Calculated properties

Formula; Symmetry; System; observed; Theory; Remark; Result
tetragonal ordered Ge0.25Si0.75; P-4m2, tetragonal; -4.5% biaxial strain in the (001) plane, other dimensions held; -; GFN1-xTB (tight binding); -; "energy relative to the unstrained structure 60.36 meV atom⁻¹; average in-plane stress (tensile positive) -10.68 GPa"
CdZnSn2O6; R3; -0.75% biaxial strain in the (10-10) plane; -; PBE0@PBE; -; calculated minimum direct energy gap 3.914 eV
rocksalt MgSe; Fm-3m, cubic; -; -; PBE+D3(BJ); -; effective mass of electrons 0.29 m_0
monoclinic Ti4Fe2O; C2/m, monoclinic; +1.5% biaxial strain in the (001) plane; -; DFT (r2SCAN); doubtful; near-Fermi-level density of states (DOS, window half-width ≈ 0.2 eV) 0.854 states/eV per atom
monoclinic Ge5Si2C3; Cm, monoclinic; -; -; DFT (PBEsol); -; formation enthalpy 0.53 eV atom⁻¹
trigonal GaYN2; P3m1, trigonal; -; -; DFT (PBEsol); without LO-TO splitting; highest Γ-point phonon frequency 629 cm^-1
T1-phase NaNbO3; Cmcm, orthorhombic; -; NaNbO3 (Pbcm): band gap = 3.48 eV; LAK; -; calculated energy band gap 2.41 eV
orthorhombic TiTa; Pmmn, orthorhombic; -; -; DFT (PBEsol); -; near-Fermi-level density of states (DOS, window half-width ≈ 0.2 eV) 1.088 states/eV per atom
orthorhombic ZnSiN2; Pna2_1, orthorhombic; -3% uniaxial strain along [001], other dimensions held; -; GLLB-SC; -; hole conductivity effective mass (directional harmonic mean) 1.198 m_0
cubic NaLi2Sb; Fm-3m, cubic; -; -; GW (G0W0 from LDA); -; calculated energy band gap 1.34 eV
TlSr2AsCl2; P-6m2; -; -; DFT (PBEsol); -; cell volume per atom 31.1 Å³ per atom
wurtzite MgO; P6_3mc, hexagonal; at 6 GPa; -; PBEsol+D3; -; effective mass of electrons 0.35 m_0
orthorhombic Ru2Ni3Sn2; Pnma, orthorhombic; -; -; DFT (PBE); -; cell volume per atom 15.3 Å³ per atom
monoclinic RbAuBr4; P2_1/c, monoclinic; -; -; DFT (PBEsol); without LO-TO splitting; highest Γ-point phonon frequency 248 cm^-1
monoclinic ordered Mg0.5Zn0.5O; Pm, monoclinic; -; -; AM05; -; hole conductivity effective mass (directional harmonic mean) 0.935 m_0
tetragonal Ru2PtNi; P4mm, tetragonal; -1.2% biaxial strain in the (001) plane; -; MACE-MPA-0 (machine-learned potential); -; cell volume per atom 13.5 Å³ per atom
orthorhombic ordered MoS1.5Se0.5; Imm2, orthorhombic; -; -; r2SCAN+D3(BJ); -; cell volume per atom 18.5 Å³ per atom
monoclinic In2Al4N3As3; Cm, monoclinic; -; -; MACE-MPA-0 (machine-learned potential); -; bulk modulus K 94 GPa
SrCaNCl; R3m; +3.6% biaxial strain in the (0001) plane; -; DFT (PBE); -; "lattice constant a 3.920 Å; c-axis lattice parameter 20.27 Å; density ρ 3.272 g/cc; ⟨d_NN⟩ 2.696 Å; d_min(N–first shell) 2.554 Å; maximum first-shell N–neighbour separation r_max 2.634 Å"
orthorhombic ordered MgS0.5Se0.5; Ima2, orthorhombic; -; -; DFT-LDA; -; energy relative to the P-4m2 ordering 0.919 meV atom⁻¹
tetragonal Sr2SbTaO6; I4/m, tetragonal; -; -; DFT (PBE); -; effective mass of electrons 0.52 m_0
trigonal ordered Si0.5Ge0.5; P3m1, trigonal; -1.5% uniaxial strain along [1-100], other dimensions held; -; PET-OMAD-S (machine-learned potential); -; lowest optical phonon frequency at Γ (imaginary shown as negative) 58.62 cm^-1
hexagonal ZrN; P6_3/mmc, hexagonal; -3% biaxial strain in the (0001) plane; unstrained ZrN (Fm-3m): volume = 11.99 Å³/atom (diffraction); DFT (PBEsol); -; cell volume per atom 11.3 Å³ per atom
rhombohedral InSbSe2Te; R3m, rhombohedral; -; -; HSEsol; -; calculated minimum direct energy gap 1.206 eV